First-principles data

1. cubic zinc sulphide, (001)-plane biaxial strain: -1%: PBEsol atomic volume 19.1 Å3/atom; vs observed: unstrained ZnS (F-43m): volume 19.84 Å³/atom (diffraction)
2. Al2PN (space group P-4m2): LDA atomic volume 14.5 Å3/atom
3. L11 PtCu: MACE-MPA-0 (machine-learned potential) atomic volume 14.0 Å3/atom
4. TaVN (space group No. 129): PBEsol atomic volume 11.4 Å3/atom
5. alpha-hafnium, (0001)-plane biaxial strain: -1%: PBE atomic volume 22.3 Å3/atom; vs observed: unstrained Hf (P63/mmc): volume 22.35 Å³/atom (diffraction)
6. TiMo2B6 (space group R-3m): PBE atomic volume 8.7 Å3/atom
7. L12-ordered CuAu<sub>3</sub>: PBEsol atomic volume 15.7 Å3/atom; vs observed: volume 15.58 Å³/atom (diffraction)
8. ordered Sn<sub>0.25</sub>Si<sub>0.75</sub> (space group No. 115), (001)-plane biaxial strain: +1.5%: PET-OMat-S (machine-learned potential) atomic volume 24.2 Å3/atom